Crystal, Symmetry, Case, Functional, Theoretical band gap Eg [eV], measured
Zn4SnSiO8, F-43m, -, DD-r²SCANH, 4.34, -
Cs3RbNa2Sb2, P3m1, -, HSE06 hybrid DFT, 0.94, -
Mg4AsPN6, Cm, -, r²SCAN0, 5.59, -
antifluorite Rb2O, -, -, PBE0, 3.50, -
SrAlSi2, P-3m1, -, HISS, 0.00, -
HfNbC2, P4/mmm, -, r2SCAN meta-GGA, 0.00, -
Zn5Se4Te, C2/m, -, HSE06 hybrid DFT, 0.00, -
SnMoTe4, P-6m2, -, DFT-LDA, 0.00, -
HfWSe2Te2, P-6m2, using the VWSe2Te2 cell parameters, rVV10, 0.00, -
MgAl2O4, Cmcm, -, SCAN, 6.09, -
WRu3AlGa, I4/mmm, -, optB88-vdW, 0.00, -
In3AlNP3, Cm, applied [001]–[010] shear of +5.4%, DFT (PBEsol), 0.00, -
zircon-type ScVO4, I41/amd, -, M08-SO, 7.38, "optical gap 3.49 eV (77 K, lowest band of the luminescence excitation spectrum)"
AgZn2AlS3O, Cm, -, DFT-LDA, 0.99, -
ordered CdS0.25Se0.75, R3m, -, GW (G0W0 from r²SCAN), 1.57, -
MgAg2SiTe4, I-42m, "ε_biax = -3% in the (100) plane, all other strains zero", DFT (PBEsol), 0.66, -
Ti3Ir, Immm, -, HSEsol, 0.00, "Ti3Ir (Pm-3n): band gap 0 eV (a metal, no gap)"
A7 P, R-3m, -, r2SCAN meta-GGA, 0.00, "P (black phosphorus, Cmce): band gap 0.3 eV (direct)"
Ag2AuIn, P4/mmm, -, HSE12s, 0.00, -
KMgCuSe2, P2/c, at p = 4 GPa, HSE06 hybrid DFT, 2.99, -
BaRaCaSeO6, F-43m, on the lattice of BaRaCaTeO6, DD-RSH-CAM, 5.19, -
Ag2AuAsSe4, I-4, -, r2SCAN meta-GGA, 0.00, -
Cd3SSe2, Imm2, -, HSE06 hybrid DFT, 1.67, -
Zn3GeAl, P63mc, -, HSEsol, 0.00, -